Simulation summary

Formula & Space group & System & Method & Remark & Result & observed \\
\hline
SnSiSe4 & C2 & -4.5% biaxial strain in the (010) plane, other dimensions held & GGA-PBE & - & E(ε) − E(0) 14.82 meV per atom; mean biaxial stress (tension positive) -1.722 GPa & - \\
2H-gallium phosphide & - & - & GW (G0W0 from LDA) & - & calculated band gap E$_{g}$ 2.1 eV & GaP (P63mc): band gap = 2.19 eV (nanostructure, film, 10 K, photoluminescence excitation) \\
trigonal AlB$_{3}$N$_{2}$P$_{2}$ & P3m1 & - & PET-OMat-S (machine-learned potential) & - & frequency of the lowest Γ-point optical mode (negative values denote imaginary frequencies) 115.7 cm-1 & - \\
tetragonal AgGe$_{2}$Y$_{2}$ & P4/mbm & (100) biaxial strain, ε = +2% & LDA (VWN) & - & calculated band gap E$_{g}$ 0.0 eV & - \\
In2NP & P3m1 & +1.5% shear strain between [1-100] and [0001] & GGA-PBE & - & calculated band gap E$_{g}$ 0.0 eV & - \\
hexagonal barium (Ba) & P6$_{3}$/mmc & - & DFT-LDA & - & electronic DOS in a window of about ±0.2 eV centered on the Fermi energy 1.596 states/eV per atom & - \\
tetragonal KLaO$_{6}$Zr$_{2}$ & P4/mmm & at 10 gigapascals & PBE0@PBE & - & calculated min. direct gap 5.861 eV & - \\
marcasite-type RuAs2 & Pnnm & - & DFT-LDA & - & K$_{0}$ 174 GPa & - \\
monoclinic Ge$_{5}$Si$_{3}$ & Cm & (001) biaxial strain, ε = +1% & HSE06@PBE & - & calculated min. direct gap 0.713 eV & - \\
cubic HfPtSi & F$\bar{4}$3m & - & PET-OMat-S (machine-learned potential) & - & frequency of the lowest Γ-point optical mode (negative values denote imaginary frequencies) 178.3 cm-1 & - \\
AgLiCu2Te2 & P-3m1 & on the lattice of NaLiCu2Te2 & WC & - & electronic DOS in a window of about ±0.2 eV centered on the Fermi energy 0.092 states/eV per atom & - \\
rhombohedral chromium(III) selenide & - & - & WC & - & largest atomic spin magnetic moment 3.320 Bohr magnetons & ordered moment = 2.6 μB (for Cr, 6.5 K, quoted from the magnetic structure study of Adachi et al.) \\
orthorhombic silver nitrite (AgNO$_{2}$) & Imm2 & uniaxial strain ∥ [100]: +2.4%, transverse dimensions constant & rVV10 & - & hole eff. mass (directional harmonic avg.) 1.765 m₀; E(ε) − E(0) 0.677 meV per atom; uniaxial stress (+ tensile, − compressive) 0.633 GPa & - \\
hexagonal chromium(II) selenide (CrSe) & P6$_{3}$/mmc & - & MS2 & not the ground state & electronic DOS in a window of about ±0.2 eV centered on the Fermi energy 0.565 states/eV per atom; average Fermi velocity 3.768 10⁵ m/s; spin polarization around the Fermi energy 37.37 %; largest atomic spin magnetic moment 3.017 Bohr magnetons & ordered moment = 2.9 μB (powder, for Cr, in the basal plane, neutron diffraction) \\
triclinic CGe$_{5}$Si$_{10}$ & P1 & - & PET-MAD-S 1.6 (machine-learned potential) & - & volume per atom 19 Å^3/atom & - \\
monoclinic Al$_{2}$As$_{3}$Ga$_{4}$P$_{3}$ & Cm & - & PET-OMat-S (machine-learned potential) & - & K$_{0}$ 69 GPa & - \\